| crystal | symmetry | case | measured | method | remark | result |
|---|---|---|---|---|---|---|
| alpha-Si3N4 | P31c | +3.6% shear strain between [0001] and [11-20] | unstrained Si3N4 (P31c): optical gap 5.6 eV (powder, diffuse reflectance edge) | DD-r2SCANH | - | calculated band-gap energy 7.10 eV |
| C15 UAl2 | - | +3% strain along [001], no Poisson relaxation | - | CHGNet 0.3.0 (machine-learned potential) | - | energy relative to the unstrained structure 3.827 meV atom⁻¹; longitudinal stress in uniaxial tension (+) or compression (−) 2.150 GPa |
| Np | P4/nmm, No. 129 | +1.2% biaxial strain parallel to (001) | - | DFT-PBEsol | without LO-TO splitting | highest phonon wavenumber at q = 0 (without LO–TO splitting) 138 cm⁻¹ |
| ZrTiS4 | P2/m | -3% biaxial strain in the (100) plane | - | DFT (LDA) | - | cell volume per atom 18.2 A^3/atom |
| Cs2HgTe2 | C2/m, No. 12 | - | - | mTASK | - | calculated lowest direct band-gap energy E_dir 3.059 eV |
| ScSi2 | Fm-3m | - | - | DFT-HSE06 | doubtful: it includes the strain energy of another functional's geometry | structural energy difference relative to the Cmcm form 696.5 meV atom⁻¹ |
| Zr3O | P6322 | +1% biaxial strain in the (0001) plane | - | SevenNet-l3i5 (machine-learned potential) | - | energy relative to the unstrained structure 1.755 meV atom⁻¹; mean in-plane stress (negative in compression) 1.531 GPa |
| Sc3RhNi2Ge3 | Amm2 | - | - | DFT-r2SCAN | - | cell volume per atom 15.7 A^3/atom |
| Sc6Zn7 | R-3m, No. 166 | - | - | MACE-MPA-0 (machine-learned potential) | - | second-order elastic constant C44 31.30 GPa; Poisson's ratio (Voigt–Reuss–Hill average) 0.294; longitudinal acoustic velocity (polycrystalline average) 4.593 km s⁻¹; transverse acoustic velocity v_T in polycrystalline form 2.481 km s⁻¹; Debye temperature from elastic wave velocities 313.0 K |
| In3GaPAs3 | Cm | -1% biaxial strain in the (001) plane | - | evGW@r2SCAN | - | calculated band-gap energy 0.72 eV |
| Rb2MgHgF6 | Fm-3m | - | - | DFT-HSE06 | - | calculated lowest direct band-gap energy E_dir 5.071 eV |
| MgSc2HfO | P4/mmm, No. 123 | - | - | DFT-r2SCAN | - | ΔE_f -1.21 eV per atom |
| Mn8Sn | I4/mmm | - | - | PET-OMat-S (machine-learned potential) | - | cell volume per atom 11.9 A^3/atom |
| NaLiZrF6 | P312, No. 149 | - | - | DFT (LDA) | doubtful | direction-averaged hole mass m_h (harmonic mean) 2.215 m_0 |
| Pb4Hg2SeTe5 | Cm, No. 8 | - | - | MACE-MPA-0 (machine-learned potential) | - | cell volume per atom 39.2 A^3/atom |
| HNiS2 | Pmn2_1, No. 31 | - | - | r2SCAN+rVV10 | doubtful: it includes the strain energy of another functional's geometry | ΔE_f -0.37 eV per atom |
| AlSe2 | P-3m1, No. 164 | - | - | OFR2 | doubtful: it includes the strain energy of another functional's geometry | structural energy difference relative to the P1 form 78.92 meV atom⁻¹ |
| C12H8N2Te4 | P-1, No. 2 | - | - | rVV10 | - | lowest zone-centre optic mode frequency (negative when imaginary) 29.83 cm⁻¹ |
| Rb2CaMgSb2 | P2_1/m, No. 11 | - | - | PET-MAD-S 1.6 (machine-learned potential) | - | ΔE relative to the P-4m2 configuration 6.352 meV atom⁻¹ |
| BaMgPH | P4/nmm | - | - | SCAN+rVV10 | - | m_e* 0.63 m_0 |
| hexagonal NiSe | P6_3/mmc, No. 194 | - | NiSe (phase not stated): formation enthalpy -14.1 kcal/mol (298 K) | SOGGA | - | ΔE_f -0.31 eV per atom |
| Zn2LaBiO6 | R-3, No. 148 | sheared by +5.4% between the [11-20] and [1-100] axes | - | N12 | doubtful | direction-averaged hole mass m_h (harmonic mean) 1.698 m_0 |
| Ba3V2O6 | I4/mmm, No. 139 | - | - | MACE-MPA-0 (machine-learned potential) | - | modulus of rigidity (Hill average) 32.81 GPa; modulus of elasticity (Hill average) 86.27 GPa; second-order elastic constant C11 107.0 GPa; second-order elastic constant C12 82.63 GPa; second-order elastic constant C13 47.23 GPa; second-order elastic constant C33 130.6 GPa |
| Ta3MoC4 | Pm-3m | - | - | DFT-HSE06 | - | cell volume per atom 10.8 A^3/atom |
| In8NAs4Sb3 | R3m, No. 160 | - | - | PET-OMat-S (machine-learned potential) | - | cell volume per atom 30.4 A^3/atom |
| Ta3ReS6Se2 | Imm2, No. 44 | biaxially strained by +3% in the (010) plane, cell otherwise fixed | - | rVV10 | - | near-Fermi-level density of states (DOS, window half-width ≈ 0.4 eV) 0.418 states/eV per atom; energy relative to the unstrained structure 25.32 meV atom⁻¹; mean in-plane stress (negative in compression) 6.285 GPa |
| SnInBiTe4 | - | 2D form | - | HSEsol | doubtful | CBM depth below vacuum 4.85 eV |
| GeAsS3 | C2/m, No. 12 | with the lattice vectors of SiAsS3 | - | rev-vdW-DF2 | - | m_e* 0.47 m_0 |
| HgCoS2 | P6_3/mmc, No. 194 | - | - | DFT-r2SCAN | - | ΔE_f -0.31 eV per atom |
| Ag2Sb2MnS6 | C2/m, No. 12 | - | - | DFT (LDA) | - | total magnetic moment per atom 0.35 μB per atom |
| TaTi4S7Se3 | P3m1, No. 156 | - | - | vdW-DF | - | near-Fermi-level density of states (DOS, window half-width ≈ 0.4 eV) 0.363 states/eV per atom |
| Cu2BiScSe4 | Amm2, No. 38 | - | - | DFT-PBEsol | - | median of the energy distribution of optical transitions 2.569 eV |